Task: estimate the PBEsol result for ordered Ta$_{0.5}$Nb$_{1.5}$Au$_3$ (Amm2).
Answer: longitudinal wave speed c$_L$ in a polycrystal 4.146 km/s, S-wave velocity of the polycrystalline material 1.944 km/s and Debye temperature (elastic) 253.3 K

Task: estimate the PBEsol result for CaNi3ZnAl (P2/m).
Answer: ρ(300 K) 13.7 μΩ cm

Q: What does PBEsol give for Rb$_3$YBr$_6$ (R-3)?
A: The mean atomic volume is 40.1 Å^3/atom.

Q: What does PET-OMAD-S (machine-learned potential) give for Hf3RuZn2 (P4/mmm)?
A: The mean atomic volume is 17.2 Å^3/atom.

Q: What does MACE-MPA-0 (machine-learned potential) give for Co$_2$IrAl$_3$ (P4/mmm)?
A: The bulk modulus B is 210 GPa.

Q: What does B1WC give for Au$_2$In$_2$TeSe$_3$ (C2)?
A: The calculated bandgap is 1.42 eV.

Q: What does r2SCAN give for Ga$_5$N$_2$As$_3$ (R3m) (at 3 GPa) (remark: without LO-TO splitting)?
A: The highest-frequency Γ mode without LO–TO splitting is 636 1/cm.

Task: estimate the vdW-DF-cx result for YRhAl5 (P4/mmm) (remark: doubtful: it includes the strain energy of another functional's geometry).
Answer: formation energy per atom -0.62 eV/atom

Q: What does LDA give for CdSb$_2$ (P4$_3$2$_1$2)?
A: The formation energy per atom is 0.05 eV/atom.

Task: estimate the HISS result for RhSn2 (I4/mcm).
Answer: lowest zone-centre optic mode frequency (negative when imaginary) 99.89 1/cm

Task: estimate the N12 result for GaAl$_3$P$_2$Bi$_2$ (R3m).
Answer: formation energy per atom 0.02 eV/atom

Task: estimate the PET-OMAD-S (machine-learned potential) result for In$_2$Al$_2$PBi$_3$ (R3m).
Answer: G$_{Hill}$ 15.06 GPa, aggregate Young's modulus Y (VRH) 40.35 GPa, elastic tensor component C$_{11}$ 59.59 GPa, elastic tensor component C$_{12}$ 30.75 GPa, elastic tensor component C$_{13}$ 30.06 GPa and elastic tensor component C$_{33}$ 79.34 GPa

Q: What does r2SCAN give for α-quartz GeO2 (P3121)?
A: The mean atomic volume is 13.6 Å^3/atom.
In experiments on it, the volume is 13.54 Å³/atom (298 K, diffraction).

Q: What does SG4 give for Zr2Nb2CN (P2/m)?
A: The density of states N(E) averaged over approximately E$_F$ ± 0.2 eV is 0.422 states/eV per atom.

Task: estimate the PBEsol result for InGa$_3$P$_3$Sb (Pm) (+4.5% shear strain between [010] and [100]) (remark: without LO-TO splitting).
Answer: highest-frequency Γ mode without LO–TO splitting 342 1/cm

Task: estimate the MACE-MPA-0 (machine-learned potential) result for Sr$_2$NiCuSb$_2$ (P-6m2).
Answer: formation energy per atom -0.67 eV/atom